First-principles data

1. zirconium silicate (P2): PBEsol E_f -3.0 eV atom⁻¹ [measured: ZrSiO4 (phase not stated): formation enthalpy = -2036 kJ/mol (298 K)]
2. GeSc2Se2Te2 (R-3m): SevenNet-l3i5 (machine-learned potential) elastic stiffness c44 3.15 GPa, ν (Hill average) 0.281, isotropic aggregate V_P 2.241 km/s, speed of sound (shear waves, polycrystal) 1.238 km/s, Debye temperature from elastic constants 132.5 K
3. Al4Te2SeS (P3m1): PBE+D3(BJ) direction-averaged hole mass m_h (harmonic mean) 0.370 m_0, Hill shear modulus 17.47 GPa, isotropic Young's modulus in the Voigt–Reuss–Hill (VRH) scheme 43.70 GPa, elastic stiffness c11 83.57 GPa, elastic stiffness c12 22.60 GPa
4. Ga2TeSe (P63mc): r²SCAN+D3(BJ) (remark: doubtful) ν (Hill average) 0.230
5. cubic cesium antimonide (Fm-3m), at 1 gigapascals: PBEsol lattice parameter along the a axis 8.833 Å, volumetric mass density 5.017 g/cm³, nearest-neighbor distance averaged over all atoms 3.825 Å, shortest Cs–neighbor distance in the first coordination shell 3.825 Å, largest Cs–ligand distance in the first coordination shell 3.825 Å, volumetric strain -6.848 % [measured: Cs3Sb (Fm-3m) at ambient pressure: a = 9.18 Å (powder, X-ray diffraction); Cs3Sb (cubic, Fm-3m) at ambient pressure: density = 4.4 g/cm³]
6. hcp iridium: PBE volumetric mass density 21.88 g/cm³, nearest-neighbor distance averaged over all atoms 2.735 Å, lattice parameter along the a axis 2.750 Å, c-axis lattice parameter 4.453 Å, shortest interatomic distance involving Ir 2.735 Å [measured: Ir (fcc, Fm-3m): density = 22420 kg/m³ (290 K)]
7. SnTiSr2O6 (P4/m), -2.25% (110) biaxial strain: RPBE calculated band gap 2.7 eV
8. Mo2W (Fmmm), +4.5% axial strain along [001] at fixed cross-section: PBE density of states within about 0.2 eV of the Fermi energy 0.586 states/eV per atom, mean Fermi velocity ⟨v_F⟩ 7.156 10⁵ m/s
9. FeGaO2Br2, sheet, on the lattice of FeGaO2Cl2: PBEsol net magnetic moment μ 0.0 μB/atom
10. Cs3BrI2 (P4/mmm): PBEsol lowest optical phonon frequency at Γ (imaginary shown as negative) 26.77 cm^-1, one-third of the trace of the high-frequency dielectric tensor 3.402
11. TaVO4 (Cmmm), at 15 gigapascals: PBEsol net magnetic moment μ 0.3 μB/atom
12. antiperovskite InSc3N (Pm-3m): MS2 density of states within about 0.2 eV of the Fermi energy 0.491 states/eV per atom